Computed values

Task: estimate the PBEsol result for NaBeSb in P4/nmm, No. 129.
Answer: formation energy per atom -0.15 eV per atom

Q: What does r2SCAN give for La2GaAl2Sb in P-6m2, No. 187?
A: The formation energy per atom is -0.71 eV per atom.

Q: What does PBEsol give for Y4HfNi5 in P4/mmm?
A: The formation energy per atom is -0.38 eV per atom.

Task: estimate the vdW-DF-cx result for ordered Zr0.5Ti2.5GaO in Amm2, No. 38 (remark: doubtful: it includes the strain energy of another functional's geometry).
Answer: formation energy per atom -1.46 eV per atom

Task: estimate the HSE06 result for Ag3Pd5 in Cm (remark: doubtful: it includes the strain energy of another functional's geometry).
Answer: formation energy per atom -0.08 eV per atom

Q: What does LAK give for Pt7In in Fm-3m, No. 225 (remark: doubtful: it includes the strain energy of another functional's geometry)?
A: The formation energy per atom is -0.19 eV per atom.

Task: estimate the MACE-MPA-0 (machine-learned potential) result for tetragonal perovskite SrHfO3.
Answer: formation energy per atom -3.55 eV per atom
Experiment gives SrHfO3 (monoclinic) a formation enthalpy of -1783.6 kJ/mol (298 K).

Q: What does GAM give for CaVNO2 in I4/mcm, No. 140?
A: The formation energy per atom is -1.50 eV per atom.

Q: What does SG4 give for Na8AgAuBr6 in Immm, No. 71 (remark: doubtful: it includes the strain energy of another functional's geometry)?
A: The formation energy per atom is -1.09 eV per atom.

Task: estimate the rev-vdW-DF2 result for SnCd4SSe4 in R3m.
Answer: formation energy per atom -0.52 eV per atom

Q: What does OFR2 give for ScHf2Fe9 in R-3m, No. 166 (remark: doubtful: it includes the strain energy of another functional's geometry)?
A: The formation energy per atom is -0.19 eV per atom.

Task: estimate the PBEsol result for V2WO8 in P1.
Answer: formation energy per atom -2.25 eV per atom

Q: What does MS2 give for CuAl3P2Te2 in P-4m2, No. 115 (remark: doubtful: it includes the strain energy of another functional's geometry)?
A: The formation energy per atom is -0.53 eV per atom.

Q: What does vdW-DF-cx give for Pd5Ni2Sb in I4/mmm, No. 139 (remark: doubtful: it includes the strain energy of another functional's geometry)?
A: The formation energy per atom is -0.17 eV per atom.

Q: What does HSE06 give for RbLuTe2 in P63/mmc, No. 194?
A: The formation energy per atom is -1.54 eV per atom.

Q: What does r2SCAN give for In4N3P in Cm, No. 8?
A: The formation energy per atom is -0.04 eV per atom.

Q: What does r2SCAN give for Ni5Cu4Ge2Sb in P3m1 (remark: doubtful: it includes the strain energy of another functional's geometry)?
A: The formation energy per atom is -0.04 eV per atom.

Task: estimate the LDA result for Ca2MgPd4Ga3 in P-4m2, No. 115 (remark: doubtful: it includes the strain energy of another functional's geometry).
Answer: formation energy per atom -0.73 eV per atom

Q: What does HSE06+D3(BJ) give for Hf2NbSe2Te4 in P3m1, No. 156 (remark: doubtful: it includes the strain energy of another functional's geometry)?
A: The formation energy per atom is -0.97 eV per atom.

Q: What does r2SCAN give for Fe6InGe in P4/mmm, No. 123?
A: The formation energy per atom is 0.04 eV per atom.

Q: What does HSE06 give for MgCdZn2O4 in Cmmm (remark: doubtful: it includes the strain energy of another functional's geometry)?
A: The formation energy per atom is -1.64 eV per atom.

Task: estimate the r2SCAN result for CaGa2SSe3 in P1, No. 1.
Answer: formation energy per atom -1.16 eV per atom

Q: What does PBEsol give for Y2Cu4Pb5 in I4/mmm, No. 139?
A: The formation energy per atom is -0.10 eV per atom.

Q: What does LDA give for C6H8N2Se2 in P21/c (remark: doubtful: it includes the strain energy of another functional's geometry)?
A: The formation energy per atom is -0.06 eV per atom.

Q: What does PBEsol give for LuCuO3 in Pbcm, No. 57?
A: The formation energy per atom is -2.11 eV per atom.

Task: estimate the r2SCAN result for Rb2HgSe2 in C2/m, No. 12.
Answer: formation energy per atom -0.99 eV per atom

Task: estimate the HSE06 result for HfAu4Hg in C2/m, No. 12.
Answer: formation energy per atom -0.29 eV per atom

Q: What does r2SCAN+rVV10 give for ordered Sn0.5Si0.5C in Pmm2, No. 25?
A: The formation energy per atom is 0.75 eV per atom.

Q: What does r2SCAN+rVV10 give for PtNiGeSi in P4mm, No. 99?
A: The formation energy per atom is -0.32 eV per atom.

Q: What does PET-OMAD-S (machine-learned potential) give for TlCuSe in P63/mmc, No. 194?
A: The formation energy per atom is -0.21 eV per atom.
Experiment gives TlCuSe (P4/nmm) a formation enthalpy of -81.37 kJ/mol (298 K, EMF of cells with a Cu+ solid electrolyte).

Q: What does PET-OMat-S (machine-learned potential) give for CaSmPd2As2 in P-3m1?
A: The formation energy per atom is -1.08 eV per atom.

Q: What does PBEsol give for NaCrS2 in P-3m1, No. 164?
A: The formation energy per atom is -0.94 eV per atom.